DFT results

Bi$_2$O$_2$Se [I4/mmm, no. 139] was studied in BEEF-vdW, where its maximum phonon frequency at Γ (simulation cell) equals 476.4 cm^-1. Within LDA (VWN), GaW$_2$C [R3m, no. 160] is found to have a theoretical band gap E$_g$ of 0.00 eV. Within SevenNet-l3i5 (machine-learned potential), Pd$_3$W$_2$MoHf$_6$ [Cmmm, no. 65] is found to have a formation energy from the elements of -0.44 eV atom⁻¹. Within PET-OMat-S (machine-learned potential), Y$_3$CdN [Pmmm, no. 47] is found to have a shear modulus (VRH average) of 33.86 GPa, an E$_{VRH}$ of 85.69 GPa, a VRH Poisson's ratio of 0.265, a polycrystalline longitudinal sound velocity of 4.313 km s⁻¹, a transverse elastic wave velocity in the polycrystal of 2.438 km s⁻¹ and an elastic-constant Debye temperature T$_D$ of 284.2 K. RhHgTlI$_6$ [P312, no. 149] was studied in PET-MAD-S 1.6 (machine-learned potential) (remark: without LO-TO splitting), where its highest-frequency Γ mode without LO–TO splitting equals 191 cm^-1. Within DFT (PBEsol), Ge$_6$S$_2$SeTe$_3$ [C2/m, no. 12] is found to have a lowest optical phonon frequency at Γ (imaginary shown as negative) of -98.49 cm^-1. ZnAuTiSi [Pmmm, no. 47] was studied in r²SCAN+SOC, where its average volume per atom equals 15.1 Å^3/atom. Sr$_2$GeO$_4$ [P2$_1$/m, no. 11] was studied in HSE06 hybrid DFT, where its theoretical band gap E$_g$ equals 5.35 eV. LuYLa$_2$O$_6$ [P-6m2, no. 187] was studied in HSE06 hybrid DFT, where its average volume per atom equals 20.2 Å^3/atom. PbCaBa$_2$S$_4$ [P2/m, no. 10] was studied in r²SCAN+rVV10, where its average volume per atom equals 28.5 Å^3/atom. ScAg$_2$Ge [P4/mmm, no. 123] was studied in HSE06 hybrid DFT, where its formation energy from the elements equals -0.29 eV atom⁻¹. Cu$_2$SrO$_2$ [I4$_1$/amd, no. 141] (+1% strain applied along the [001] axis) was studied in r2SCAN meta-GGA, where its average strain perpendicular to the loading direction equals -0.484 %. In the lab, GeTe (Fm-3m) shows a volume of 26.81 Å³/atom (diffraction). rhombohedral GeTe was studied in AM05, where its average volume per atom equals 26.4 Å^3/atom. ordered Al$_{0.25}$In$_{0.75}$ [P6$_3$/mmc, no. 194] was studied in DFT (PBEsol) (remark: doubtful: the cell and its end members may not have kept one structure), where its ΔE$_{mix}$ vs. P63/mmc Al and P63/mmc In equals 102.7 meV atom⁻¹. SnTi$_3$C [Pm-3m, no. 221] was studied in LAK, where its formation energy from the elements equals -0.55 eV atom⁻¹. Within PBEsol+D3(BJ), Sn3S2Se4 [P3m1] (-0.5% uniaxial strain along [0001]) is found to have a theoretical direct gap E$_g$,dir of 1.001 eV. Within DFT (PBEsol), Al$_4$In$_3$Sb$_7$ [R3m, no. 160] is found to have a theoretical direct gap E$_g$,dir of 0.503 eV. Within DFT (PBEsol), ordered Ta$_{0.5}$Nb$_{0.5}$Mo$_4$ [Cmmm, no. 65] (remark: doubtful: it relaxed to a cell whose proportions differ from the given one's by over 8%) is found to have a D(E) averaged from about 0.4 eV below to about 0.4 eV above E$_F$ of 0.524 states/eV per atom, a maximum phonon frequency at Γ (simulation cell) of 268.1 cm^-1 and an E$_{mix}$ (ref. TaMo$_4$ and NbMo$_4$, both I4/mmm) of 0.474 meV atom⁻¹. Co$_2$LaGe$_2$ [I4/mmm, no. 139] was studied in DFT-LDA, where its D(E) averaged from about 0.4 eV below to about 0.4 eV above E$_F$ equals 0.893 states/eV per atom. Within r2SCAN meta-GGA, CoPdCaP$_2$ [F222, no. 22] is found to have an average volume per atom of 15.5 Å^3/atom. Within SevenNet-0 (machine-learned potential), AgPtCaSr [C2, no. 5] is found to have a maximum phonon frequency at Γ (simulation cell) of 164.0 cm^-1. Within PET-OMat-S (machine-learned potential), Mo$_2$WNb$_2$ [I4/mmm, no. 139] is found to have a formation energy from the elements of -0.07 eV atom⁻¹. Rb2CaThO4 [P2/m] (+2.4% biaxial strain in the (010) plane) was studied in r2SCAN meta-GGA (remark: without LO-TO splitting), where its highest-frequency Γ mode without LO–TO splitting equals 515 cm^-1. HgBeS$_2$ [R3m, no. 160] was studied in HSE06 hybrid DFT, where its formation energy from the elements equals -0.53 eV atom⁻¹. AgAuCa$_2$ [P4/mmm, no. 123] was studied in DFT (PBEsol), where its average volume per atom equals 23.4 Å^3/atom. Within mBJ, IrPbRbH$_6$ [P3m1, no. 156] (remark: doubtful) is found to have a directionally averaged hole effective mass (harmonic mean) of 4.572 m0. Mo2RhPt [Pmmm] was studied in r2SCAN meta-GGA, where its average volume per atom equals 14.8 Å^3/atom. ordered In$_{0.5}$Ga$_{0.5}$Y$_2$Sb$_3$ [Cm, no. 8] was studied in r2SCAN meta-GGA, where its average volume per atom equals 35.0 Å^3/atom. Li$_2$KPS$_4$ [I-42m, no. 121] was studied in SevenNet-0 (machine-learned potential), where its C$_{44}$ equals 10.27 GPa, its VRH Poisson's ratio equals 0.299, its polycrystalline longitudinal sound velocity equals 4.216 km s⁻¹, its transverse elastic wave velocity in the polycrystal equals 2.259 km s⁻¹ and its elastic-constant Debye temperature T$_D$ equals 267.8 K. Within HSE06 hybrid DFT, Ga$_2$CaS$_3$Se [P1, no. 1] is found to have a transverse elastic wave velocity in the polycrystal of 2.013 km s⁻¹ and an elastic-constant Debye temperature T$_D$ of 228.8 K. ordered Cs$_{0.5}$Rb$_{0.5}$LiSe [P4mm, no. 99] (constrained to the CsKLi$_2$Se$_2$ lattice) was studied in M06-SX, where its theoretical band gap E$_g$ equals 3.38 eV. Within HSE06 hybrid DFT, BaCa2P2 [P-3m1] (-1.5% uniaxial strain along [11-20]) is found to have a theoretical band gap E$_g$ of 2.20 eV.